First-principles data

revPBE+D3 run on orthorhombic OsB2 finished: G (polycrystalline average) = 189 GPa, polycrystalline Young's modulus E = 477 GPa, isotropic Poisson's ratio = 0.262, C11 = 584 GPa, C12 = 190 GPa, C13 = 128 GPa [measured: Young's modulus 410 GPa]
r2SCAN+D3 run on rutile SnO2 (P42/mnm) finished: G (polycrystalline average) = 99.1 GPa, polycrystalline Young's modulus E = 257 GPa, isotropic Poisson's ratio = 0.298, C11 = 258 GPa, C12 = 180 GPa, C13 = 155 GPa [measured: shear modulus 101.8 GPa (single crystal, average of measured elastic constants), Young's modulus 263 GPa (298 K), Poisson's ratio 0.29 (single crystal, Voigt-Reuss-Hill average of ultrasonic elastic constants), C11 262 GPa (single crystal, ultrasonic pulse superposition), C12 177.2 GPa (single crystal), C13 155.5 GPa (single crystal)]
BLYP run on half-Heusler SnNiHf (F-43m, No. 216) finished: G (polycrystalline average) = 67.0 GPa, polycrystalline Young's modulus E = 168 GPa, isotropic Poisson's ratio = 0.251, C11 = 206 GPa, C12 = 65.5 GPa, C13 = 65.5 GPa [measured: shear modulus 65.9 GPa (half-Heusler, isotropic polycrystal, printed as c44, RUS), Young's modulus 161.1 GPa (half-Heusler, polycrystal, hot-pressed, RUS), Poisson's ratio 0.223 (half-Heusler, polycrystal, RUS)]
OFR2 run on hcp Ru (P63/mmc) finished: G (polycrystalline average) = 210 GPa, polycrystalline Young's modulus E = 523 GPa, isotropic Poisson's ratio = 0.247, C11 = 615 GPa, C12 = 203 GPa, C13 = 192 GPa [measured: shear modulus 191.1 GPa (single crystal, Hill average of measured single-crystal constants), Young's modulus 414 GPa (static), Poisson's ratio 0.25 (hcp, 298 K, annealed), C11 576.3 GPa, C12 187.8 GPa (hcp), C13 168 GPa (hexagonal, single crystal, 298 K)]
DFT (LDA) run on B4C (Cm, No. 8) finished: G (polycrystalline average) = 203 GPa, polycrystalline Young's modulus E = 482 GPa, isotropic Poisson's ratio = 0.184 [measured: B4C (B4C type, R-3m): Poisson's ratio 0.207; B4C (R-3m): shear modulus 183 GPa (ceramic, sintered and HIPed, porosity below 0.5%, 22.5 mass% C (slight carbon excess)), Young's modulus 450 GPa (technical ceramic)]
rev-vdW-DF2 run on rock-salt TaC finished: G (polycrystalline average) = 224 GPa, polycrystalline Young's modulus E = 548 GPa, isotropic Poisson's ratio = 0.227, C11 = 753 GPa, C12 = 125 GPa, C13 = 125 GPa [measured: shear modulus 221 GPa, Young's modulus 560 GPa, Poisson's ratio 0.24 (face centered cubic), C11 595 GPa (B1, single crystal, ultrasonics), C12 150 GPa (B1, single crystal, neutron data)]
HSEsol run on rock-salt TmTe, explicit 4f valence electrons finished: G (polycrystalline average) = 28.6 GPa, polycrystalline Young's modulus E = 69.6 GPa, isotropic Poisson's ratio = 0.216, C11 = 104 GPa, C12 = 9.5 GPa, C13 = 9.5 GPa [measured: C11 102 GPa, C12 6 GPa]
BEEF-vdW run on rhombohedral Bi2Se3 (R-3m, No. 166) finished: G (polycrystalline average) = 10.3 GPa, polycrystalline Young's modulus E = 25.9 GPa, isotropic Poisson's ratio = 0.254, C11 = 64.1 GPa, C12 = 17.6 GPa, C13 = 6.9 GPa [measured: Bi2Se3 (R-3m): Young's modulus 58.6 GPa (thin film on sapphire, approximate value)]
DFT (PBEsol) run on α-BiB3O6 (C2, No. 5) finished: G (polycrystalline average) = 25.7 GPa, polycrystalline Young's modulus E = 65.0 GPa, isotropic Poisson's ratio = 0.265, C11 = 188 GPa, C12 = 65.4 GPa, C13 = 63.3 GPa
AM05 run on C15 V2Ta finished: G (polycrystalline average) = 38.0 GPa, polycrystalline Young's modulus E = 107 GPa, isotropic Poisson's ratio = 0.415, C11 = 276 GPa, C12 = 179 GPa, C13 = 179 GPa [measured: shear modulus 47.8 GPa (10 K, resonant ultrasound spectroscopy), Poisson's ratio 0.375 (300 K, resonant ultrasound spectroscopy); V2Ta (alloy, Im-3m): Young's modulus 143.8 GPa (295 K, resonant ultrasound spectroscopy)]
vdW-DF2 run on hexagonal CrH finished: G (polycrystalline average) = 130 GPa, polycrystalline Young's modulus E = 325 GPa, isotropic Poisson's ratio = 0.249, C11 = 369 GPa, C12 = 148 GPa, C13 = 128 GPa
r2SCAN+D3 run on clinopyroxene CrLiGe2O6 (P21/c, No. 14) finished: G (polycrystalline average) = 64.6 GPa, polycrystalline Young's modulus E = 163 GPa, isotropic Poisson's ratio = 0.262, C11 = 210 GPa, C12 = 88.1 GPa, C13 = 73.9 GPa
MS2 run on Al (Fm-3m) finished: G (polycrystalline average) = 29.0 GPa, polycrystalline Young's modulus E = 77.9 GPa, isotropic Poisson's ratio = 0.343, C11 = 118 GPa, C12 = 65.0 GPa, C13 = 65.0 GPa [measured: shear modulus 26 GPa (bulk), Young's modulus 69 GPa (wire), Poisson's ratio 0.33 (fcc), C11 108.2 GPa (single crystal, 293 K, isothermal), C12 61 GPa (fcc, single crystal, 298 K)]
SCAN run on zinc-blende HgTe finished: G (polycrystalline average) = 14.5 GPa, polycrystalline Young's modulus E = 38.9 GPa, isotropic Poisson's ratio = 0.344, C11 = 52.1 GPa, C12 = 36.2 GPa, C13 = 36.2 GPa [measured: shear modulus 14.7 GPa, Young's modulus 39.4 GPa (290 K, Hill average from single-crystal stiffnesses), Poisson's ratio 0.344 (isotropic average of measured elastic constants), C11 54.8 GPa (zincblende, 290 K), C12 36.6 GPa (cubic)]
vdW-DF-cx run on pyrochlore Ti2Y2O7 (Fd-3m, No. 227) finished: G (polycrystalline average) = 106 GPa, polycrystalline Young's modulus E = 270 GPa, isotropic Poisson's ratio = 0.272, C11 = 349 GPa, C12 = 122 GPa, C13 = 122 GPa [measured: C11 329.5 GPa (single crystal, resonant ultrasound spectroscopy)]
rev-vdW-DF2 run on rock-salt LaTe (Fm-3m, No. 225) finished: G (polycrystalline average) = 22.8 GPa, polycrystalline Young's modulus E = 60.5 GPa, isotropic Poisson's ratio = 0.329, C11 = 154 GPa, C12 = 11.4 GPa, C13 = 11.4 GPa